{"formula": "Ta2TiC3", "sg": "No. 12", "case": "uniaxial strain ε = -1.5% along [100]", "xc": "DFT (PBE)", "volume per atom [Å³/atom]": 10.8}
{"formula": "SbGaAs2", "sg": "R3m", "xc": "SevenNet-0+D3(BJ) (machine-learned potential)", "volume per atom [Å³/atom]": 27.4}
{"formula": "Sr3HfSn2O9", "sg": "No. 123", "xc": "SevenNet-0 (machine-learned potential)", "volume per atom [Å³/atom]": 14.0}
{"formula": "Zr3Ti3In2C2", "sg": "No. 115", "xc": "DFT (PBE)", "volume per atom [Å³/atom]": 17.3}
{"formula": "Li2CdSnGa2", "sg": "No. 160", "xc": "DFT (PBEsol)", "volume per atom [Å³/atom]": 20.6}
{"formula": "ZnAl2GeO6", "sg": "I4/m", "xc": "MACE-MPA-0 (machine-learned potential)", "volume per atom [Å³/atom]": 11.5}
{"formula": "MgTiGeO5", "sg": "No. 38", "case": "+1.2% biaxial strain parallel to (010)", "xc": "DFT (PBEsol)", "volume per atom [Å³/atom]": 11.2}
{"formula": "Sr3PCl3", "sg": "No. 221", "xc": "PET-OMat-S+D3(BJ) (machine-learned potential)", "volume per atom [Å³/atom]": 30.6}
{"formula": "AlNbCSi", "sg": "No. 160", "xc": "DFT (PBE)", "volume per atom [Å³/atom]": 13.4}
{"formula": "ZnWO4", "sg": "P2/c", "measured": "volume = 11.07 Å³/atom (293 K, diffraction)", "xc": "DFT-LDA", "volume per atom [Å³/atom]": 10.6}
{"formula": "CaMn4O8", "sg": "No. 166", "case": "+1% biaxial strain parallel to (0001)", "xc": "DFT (PBEsol)", "volume per atom [Å³/atom]": 11.8}
{"formula": "KLiO8I2", "sg": "No. 166", "case": "at p = 7.5 GPa", "xc": "DFT (PBE)", "volume per atom [Å³/atom]": 14.1}
{"formula": "GeSiCSn", "sg": "No. 8", "xc": "PET-MAD-S 1.6 (machine-learned potential)", "volume per atom [Å³/atom]": 18.3}
{"formula": "antifluorite Li2Te", "case": "at p = 6 GPa", "measured": "Li2Te (Fm-3m) at ambient pressure: volume = 22.93 Å³/atom (diffraction)", "xc": "CHGNet 0.3.0 (machine-learned potential)", "volume per atom [Å³/atom]": 19.5}
{"formula": "AgCuCoSn", "sg": "F-43m", "xc": "DFT-LDA", "remark": "doubtful", "volume per atom [Å³/atom]": 14.4}
{"formula": "SiSn", "sg": "No. 44", "case": "uniaxial strain ε = -2% along [100]", "xc": "DFT (PBEsol)", "volume per atom [Å³/atom]": 26.6}
{"formula": "In4CN3", "sg": "No. 221", "xc": "PET-OMat-S (machine-learned potential)", "volume per atom [Å³/atom]": 13.3}
{"formula": "CdZnS2", "sg": "No. 115", "case": "uniaxial strain ε = -1.5% along [100]", "xc": "Stillinger-Weber (force field)", "volume per atom [Å³/atom]": 22.0}
{"formula": "cubic double perovskite Ba2MgWO6", "case": "uniaxial strain ε = -4.5% along [001]", "measured": "unstrained Ba2MgWO6 (Fm-3m): volume = 13.32 Å³/atom (diffraction)", "xc": "DFT (PBE)", "volume per atom [Å³/atom]": 13.4}
{"formula": "Mo2As2O", "sg": "No. 166", "case": "uniaxial strain ε = +3% along [0001]", "xc": "r2SCAN meta-GGA", "volume per atom [Å³/atom]": 20.5}
{"formula": "InBPAs", "sg": "No. 160", "case": "at p = 2.5 GPa", "xc": "PET-OMat-S+D3(BJ) (machine-learned potential)", "volume per atom [Å³/atom]": 17.0}
{"formula": "CaSrZr2O6", "sg": "Cmmm", "xc": "WC", "volume per atom [Å³/atom]": 13.4}
{"formula": "Pt2Pd2GeSn", "sg": "No. 47", "xc": "DFT (PBEsol)", "volume per atom [Å³/atom]": 17.6}
{"formula": "PtNi3Si4", "sg": "Pmc21", "xc": "DFT (PBE)", "volume per atom [Å³/atom]": 13.0}
{"formula": "Fe3CoNi", "sg": "Fmm2", "xc": "MEAM (force field)", "volume per atom [Å³/atom]": 11.5}
{"formula": "Zn3InAlO6", "sg": "No. 160", "case": "at p = 3 GPa", "xc": "DFT (PBEsol)", "volume per atom [Å³/atom]": 11.7}
{"formula": "Au", "sg": "Im-3m", "measured": "Au (Fm-3m): volume = 16.96 Å³/atom (diffraction)", "xc": "CHGNet 0.3.0 (machine-learned potential)", "volume per atom [Å³/atom]": 18.2}
{"formula": "Fe3Al", "sg": "No. 225", "case": "at p = 5 GPa", "xc": "SevenNet-0 (machine-learned potential)", "volume per atom [Å³/atom]": 11.4}
{"formula": "tetragonal InTe", "case": "at p = 2 GPa", "measured": "InTe (Fm-3m) at ambient pressure: volume = 29.22 Å³/atom (diffraction)", "xc": "SevenNet-l3i5 (machine-learned potential)", "volume per atom [Å³/atom]": 30.7}
{"formula": "WNbO4", "sg": "P-421m", "xc": "DFT (PBE)", "volume per atom [Å³/atom]": 11.7}
{"formula": "CaHfO2S", "sg": "P4/mmm", "case": "at 3 GPa", "xc": "DFT-LDA", "volume per atom [Å³/atom]": 15.8}
{"formula": "2H-WSe2", "case": "+1% biaxial strain parallel to (0001)", "measured": "unstrained WSe2 (P63/mmc): volume = 20.26 Å³/atom (diffraction)", "xc": "PBE+D3(BJ)", "volume per atom [Å³/atom]": 20.2}